Calculated properties

At the r2SCAN+D3(BJ)-ATM level, Na3InP2 (space group Ibam) shows a volume per atom of 24 Å³/atom. Experimentally, Na3InP2 (P21/c) has a volume of 22.15 Å³/atom (diffraction).